DFT-r2SCAN run on monoclinic Mg3ZnSe3Te [Pm, no. 6] finished: atomic volume = 27.0 Å^3/atom
DFT-r2SCAN run on tetragonal Ta2VRh [P4/mmm, no. 123] finished: density of states within about 0.2 eV of the Fermi energy = 0.820 states/eV per atom, average Fermi velocity = 3.486 10⁵ m/s
DFT-HSE06 run on Sn3ZrSe8 [P-3m1] finished: calculated direct gap Eg,dir = 1.568 eV, mh* (harmonic average over directions) = 0.309 m0
DFT-r2SCAN run on cubic Ir2SnPb3 [Pn-3m, no. 224], +1.5% shear, axes [001] and [110] finished: mean distance to the closest neighbouring atom = 2.840 Å, shortest Ir–X distance (X in the first shell) = 2.837 Å, distance from Ir to its farthest first-shell neighbor = 2.862 Å
r2SCAN+D3(BJ) run on Te2As2S [R-3m], at 4 GPa finished: atomic volume = 23.4 Å^3/atom
DFT-PBEsol run on monoclinic CuAgCdSiS2Te2 [C2, no. 5] finished: transverse acoustic velocity vT in polycrystalline form = 1.875 km s⁻¹, Debye temperature derived from elastic moduli = 217.3 K
SevenNet-l3i5 (machine-learned potential) run on rhombohedral PbGe2Si2 [R3m, no. 160] finished: incompressibility = 52 GPa
DFT-PBEsol run on CuInSe2 [R3m] finished: density of states within about 0.2 eV of the Fermi energy = 0.129 states/eV per atom, Hill shear modulus = 19.21 GPa, VRH Young's modulus = 52.03 GPa, elastic stiffness constant C11 = 94.16 GPa, elastic stiffness constant C12 = 51.83 GPa, elastic stiffness constant C13 = 35.44 GPa; vs lab value: CuInSe2 (I-42d): shear modulus = 21.81 GPa (polycrystal, 295 K, from pulse-echo speeds of sound); CuInSe2 (chalcopyrite, I-42d): Young's modulus = 68.8 GPa (ultrasound)
MS0 run on cubic LiTaOsGe [F-43m, no. 216] finished: atomic volume = 14.0 Å^3/atom
DFT-r2SCAN run on trigonal BaSr2ZrAl2O9 [P-3m1, no. 164], biaxially strained by -1% in the (0001) plane finished: density of states within about 0.4 eV of the Fermi energy = 0.617 states/eV per atom, strain energy per atom = 2.406 meV/atom, direction-averaged in-plane stress σip (positive for tension) = -3.158 GPa
DFT-r2SCAN run on tetragonal PdAuIn4 [P4/mmm, no. 123] finished: bulk resistivity at room temperature = 6.8 micro-ohm cm
DFT-PBEsol run on tetragonal Pt8NiPd [P4/m, no. 83] finished: atomic volume = 14.6 Å^3/atom
rVV10 run on monoclinic CdGe2I6 [C2/m, no. 12] finished: conduction-band effective mass = 0.36 m0
OFR2 run on rhombohedral Sr2Y [R-3m, no. 166], lattice fixed to that of Sr2Ca finished: density of states within about 0.2 eV of the Fermi energy = 2.455 states/eV per atom, average Fermi velocity = 1.607 10⁵ m/s
BEEF-vdW run on tetragonal ordered Hf0.75Zr0.25C [I4/mmm, no. 139] finished: atomic volume = 12.7 Å^3/atom
DFT-HSE06 run on tetragonal LaRh2B2N [I4/mmm, no. 139] finished: density of states within about 0.2 eV of the Fermi energy = 0.104 states/eV per atom, Hill shear modulus = 90.20 GPa, VRH Young's modulus = 237.4 GPa, elastic stiffness constant C11 = 305.5 GPa, elastic stiffness constant C12 = 164.5 GPa, elastic stiffness constant C13 = 162.3 GPa
DFT-r2SCAN run on monoclinic Zn3Al [C2/m, no. 12], (010) plane strained biaxially by +2%, remaining dimensions unchanged (remark: without LO-TO splitting) finished: highest Γ-point phonon frequency = 261 cm⁻¹
DFT-PBEsol run on monoclinic Cs2K2Cd4AsP3 [Cm, no. 8] finished: incompressibility = 31 GPa
r2SCAN+D3(BJ) run on Lu2O2S [P-3m1] (remark: doubtful: it includes the strain energy of another functional's geometry) finished: E_f = -3.54 eV/atom
DFT-PBEsol run on orthorhombic ordered In0.5Al0.5P [Pmm2, no. 25] finished: transverse acoustic velocity vT in polycrystalline form = 3.198 km s⁻¹, Debye temperature derived from elastic moduli = 374.6 K
HISS run on In2Al2NP3 [Amm2], -3% biaxial strain in the (001) plane finished: atomic volume = 19.1 Å^3/atom
DFT-r2SCAN run on trigonal Mg3Cd3Se2Te4 [P3m1, no. 156], biaxially strained by -0.5% in the (0001) plane finished: atomic volume = 31.8 Å^3/atom
rVV10 run on ZrTi2S5Se [Cm] finished: atomic volume = 21.4 Å^3/atom
optB88-vdW run on HgCu4 [I4/m], +2% uniaxial strain along [110], other dimensions held finished: density of states within about 0.2 eV of the Fermi energy = 0.276 states/eV per atom
DFT-PBEsol run on monoclinic ordered Ba0.2Ca0.8Te [C2/m, no. 12], biaxially strained by -4.5% in the (001) plane finished: low-frequency dielectric constant = 12.8
DFT-PBEsol run on trigonal PdAuCoSn2 [P3m1, no. 156] finished: density of states within about 0.2 eV of the Fermi energy = 0.518 states/eV per atom, Hill shear modulus = 35.30 GPa, VRH Young's modulus = 97.40 GPa, elastic stiffness constant C11 = 184.3 GPa, elastic stiffness constant C12 = 122.4 GPa, elastic stiffness constant C13 = 92.35 GPa
r2SCAN+SOC run on Bi2In2S5O [P1] finished: atomic volume = 23.5 Å^3/atom
TASK run on rhombohedral Mg3Ga2O6 [R3m, no. 160] (remark: doubtful) finished: mh* (harmonic average over directions) = 2.970 m0
DFT-PBEsol run on monoclinic LaHgHfP3 [P21/m, no. 11] finished: E_f = -0.88 eV/atom
SOGGA run on tetragonal CaMgZn2Al [I-4m2, no. 119], biaxially strained by +1.5% in the (001) plane (remark: without LO-TO splitting) finished: highest Γ-point phonon frequency = 272 cm⁻¹
optB88-vdW run on BaSrBiI [R3m] finished: E_f = -1.50 eV/atom
DFT-PBEsol run on trigonal CoNiCuAl2 [P3m1, no. 156] finished: E_f = -0.27 eV/atom